Calculated properties

CdCl₄O₂Y₂ (P2₁/m, No. 11); r2SCAN; E_form -2.72 eV atom⁻¹
Br₆PbTe (R3̄, No. 148); HSE06; theoretical VBM–CBM gap 1.92 eV
Ba₉O₂₀Sr₁₁ (R3̄m, No. 166); r2SCAN; volume 18.9 Å³ per atom
HgI2 (Cmc21); rev-vdW-DF2; volume 39.5 Å³ per atom [observed: volume = 40.75 Å³/atom (diffraction)]
Ca3Y2Te6 (R-3m); HSE06; theoretical VBM–CBM gap 1.78 eV
NiSc₂Y (Pnma, No. 62); PBE; total magnetic moment per atom 0.00 μB per atom
CaCrSiO5 (C2/c); r2SCAN+U (remark: the magnetic order is undecided); total magnetic moment per atom 0.25 μB per atom
BaBi₂CdRb₂ (Pmc2₁, No. 26); r2SCAN+rVV10; theoretical VBM–CBM gap 0.09 eV
CoFePt (I4mm, No. 107); PBE; ρ_calc 13.15 g/cm3; decomposition energy ΔE_d (compound minus competing phases) 81 meV per atom; E_coh 5.23 eV atom⁻¹; DOS(E_F) 0.84 per eV per atom
INZr (P2₁/m, No. 11); PET-MAD, harmonic (on a structure that the potential relaxed and DFT didn't); minimum optical mode frequency at Γ from a machine-learning force field (MLFF, imaginary modes negative) 9 1/cm; ω_max(Γ) (MLIP, no LO-TO splitting) 658 1/cm; minimum phonon frequency over cell-doubling q-points with a machine-learned interatomic potential (negative values denote imaginary frequencies) 6 1/cm; most negative phonon frequency (MLIP, 0 if no imaginary modes) 0 1/cm; upper limit of the phonon spectrum predicted by an ML potential 732 1/cm; mean phonon frequency ⟨ω⟩ (MLIP) 268 1/cm
IrNi₃Y₂ (R3̄m, No. 166); r2SCAN; total magnetic moment per atom 0.00 μB per atom
AsPdU (P3̄m1, No. 164); r2SCAN; largest atomic magnetic moment 2.61 μ_B; magnitude of the spin polarisation P at the Fermi energy 99 %